DFT results

Within GGA-PBEsol, KSe3Cl (R3m) is found to have a volume of 30.6 Å³/atom. ordered SnS₁.₇₅Se₀.₂₅ (Cm, #8) (-1.5% biaxial strain in the (100) plane) was studied in SevenNet-l3i5+D3(BJ) (machine-learned potential), where its volume equals 22.7 Å³/atom. SnGe3 (P3m1) was studied in SevenNet-l3i5 (machine-learned potential), where its volume equals 26.6 Å³/atom. beta-GaInO₃ was studied in SevenNet-0+D3(BJ) (machine-learned potential), where its volume equals 12.6 Å³/atom. Experimentally, GaInO3 (P63/mmc) has a volume of 11.42 Å³/atom (diffraction). Sr₃O₂Se (P3̄m1, #164) was studied in SevenNet-0 (machine-learned potential), where its volume equals 21.6 Å³/atom. γ-P₃N₅ was studied in PET-OMat-S (machine-learned potential), where its volume equals 9.7 Å³/atom. In experiments on P3N5 (Imm2), the volume is 9.25 Å³/atom (diffraction). Within rVV10, CuSnO2 (P4mm) is found to have a volume of 16.2 Å³/atom. anatase TiO₂ was studied in DFT-LDA, where its volume equals 11.0 Å³/atom. Measurements on it find a volume of 11.37 Å³/atom (298 K, diffraction). ordered Ga₁.₅Al₀.₅O₃ (Cm, #8) (-0.75% uniaxial strain along [001]) was studied in SevenNet-0 (machine-learned potential), where its volume equals 10.5 Å³/atom. Within GGA-PBEsol, NbSi₄C₃Ge₂ (P3m1, #156) (at 6 GPa) is found to have a volume of 13.1 Å³/atom. Within GGA-PBEsol, SrRuO₃ (Imma, #74) (+3% biaxial strain in the (001) plane) is found to have a volume of 12.3 Å³/atom. Experiment gives unstrained SrRuO3 (Pnma) a volume of 12.08 Å³/atom (diffraction). Within GGA-PBE, ordered Sn₀.₅Ge₂Si₀.₅N₄ (C2/m, #12) is found to have a volume of 10.5 Å³/atom. Within DFT-LDA, CsRbLiInCl₆ (F4̄3m, #216) is found to have a volume of 24.3 Å³/atom. Hf₂Ni₂Sn (P4₂/mnm, #136) was studied in GGA-PBE, where its volume equals 16.9 Å³/atom. Within PET-OMat-S+D3(BJ) (machine-learned potential), BaTiO₃ (Amm2, #38) (-1.5% biaxial strain in the (010) plane) is found to have a volume of 12.8 Å³/atom. When unstrained BaTiO3 (Amm2) is measured, the volume is 12.87 Å³/atom (diffraction). Within GGA-PBEsol, Rb₂HgF₄ (I4/mmm, #139) (at 1 GPa) is found to have a volume of 20.1 Å³/atom.